DFT results

r²SCAN run on tetragonal Sc2AuIn [#123] finished: a = 3.417 Å, unit cell dimension c = 7.180 Å, density ρ = 7.955 g/cm^3, mean nearest-neighbour (NN) spacing = 2.968 Å
r²SCAN run on Ga3Al5Sb7As [R3m] finished: a = 4.318 Å, unit cell dimension c = 84.58 Å, density ρ = 4.638 g/cm^3, mean nearest-neighbour (NN) spacing = 2.626 Å
r²SCAN run on orthorhombic InAl2Sb3 [#44] finished: a = 4.457 Å, cell parameter along the b axis = 13.36 Å, unit cell dimension c = 6.303 Å, density ρ = 4.726 g/cm^3, mean nearest-neighbour (NN) spacing = 2.697 Å, minimum distance from Sb to its nearest neighbors = 2.672 Å
HSE06 run on rhombohedral Pb2CoTeO6 [#148], +3.6% [0001] uniaxial strain finished: a = 5.635 Å, unit cell dimension c = 14.23 Å, density ρ = 8.870 g/cm^3, mean nearest-neighbour (NN) spacing = 2.076 Å, minimum distance from Te to its nearest neighbors = 1.923 Å, maximum first-shell Te–neighbour separation r_max = 1.923 Å [observed: unstrained Pb2CoTeO6 (cubic, Fm-3m): density 8.994 g/cm³ (single crystal, X-ray density from cell); unstrained Pb2CoTeO6 (rhombohedral ordered double perovskite, R-3): a = 5.678 Å (295 K, hexagonal setting, X-ray powder diffraction)]
HSE06 run on Ruddlesden-Popper distrontium stannate [#139], at p = 6 GPa finished: a = 3.996 Å, unit cell dimension c = 12.46 Å, density ρ = 5.973 g/cm^3, mean nearest-neighbour (NN) spacing = 2.115 Å, minimum distance from Sr to its nearest neighbors = 2.359 Å, maximum first-shell Sr–neighbour separation r_max = 2.359 Å [observed: Sr2SnO4 (K2MgF4 type, I4/mmm) at ambient pressure: a = 4.037, c = 12.53 Å]
r²SCAN run on NbPdSi [Pnma], -1% biaxial strain in the (001) plane finished: a = 6.400 Å, cell parameter along the b axis = 3.714 Å, unit cell dimension c = 7.524 Å, density ρ = 8.447 g/cm^3, mean nearest-neighbour (NN) spacing = 2.505 Å, minimum distance from Pd to its nearest neighbors = 2.422 Å [observed: NbPdSi (Pnma): a = 6.43, b = 3.767, c = 7.444 Å (Guinier powder X-ray diffraction, on the paper's own axes)]
HSE06+D3 run on tetragonal LiO2Br [#138] finished: a = 4.841 Å, unit cell dimension c = 9.775 Å, density ρ = 3.446 g/cm^3, mean nearest-neighbour (NN) spacing = 1.791 Å, minimum distance from Li to its nearest neighbors = 1.975 Å, maximum first-shell Li–neighbour separation r_max = 1.975 Å
r²SCAN run on hexagonal ordered La3In0.5Ga0.5 [#187] finished: a = 7.261 Å, unit cell dimension c = 5.505 Å, density ρ = 6.726 g/cm^3, mean nearest-neighbour (NN) spacing = 3.311 Å, minimum distance from Ga to its nearest neighbors = 3.335 Å, maximum first-shell Ga–neighbour separation r_max = 3.634 Å
r²SCAN run on VWB4 [Pmmm] finished: a = 3.029 Å, cell parameter along the b axis = 3.124 Å, unit cell dimension c = 5.248 Å, density ρ = 9.298 g/cm^3, mean nearest-neighbour (NN) spacing = 1.930 Å, minimum distance from W to its nearest neighbors = 2.355 Å
r²SCAN run on stannite Cu2HgSnSe4 [#121], (001) biaxial strain, ε = +2.4% finished: a = 6.009 Å, unit cell dimension c = 11.11 Å, density ρ = 6.313 g/cm^3, mean nearest-neighbour (NN) spacing = 2.490 Å, minimum distance from Hg to its nearest neighbors = 2.709 Å, maximum first-shell Hg–neighbour separation r_max = 2.709 Å [observed: unstrained Cu2HgSnSe4 (tetragonal, I-42m): a = 5.814 Å, density 6.45 g/cm³ (experimental density)]
r²SCAN run on orthorhombic SrScAgSSe2 [#63] finished: a = 4.055 Å, cell parameter along the b axis = 13.47 Å, unit cell dimension c = 10.16 Å, density ρ = 5.153 g/cm^3, mean nearest-neighbour (NN) spacing = 2.646 Å
r²SCAN run on hexagonal tantalum diboride, -0.5% [0001] uniaxial strain finished: a = 3.098 Å, unit cell dimension c = 3.291 Å, density ρ = 12.29 g/cm^3, mean nearest-neighbour (NN) spacing = 2.003 Å, minimum distance from Ta to its nearest neighbors = 2.431 Å, maximum first-shell Ta–neighbour separation r_max = 2.431 Å [observed: unstrained TaB2 (AlB2 type, P6/mmm): a = 3.078, c = 3.265 Å, density 12.6 g/cm³ (X-ray density)]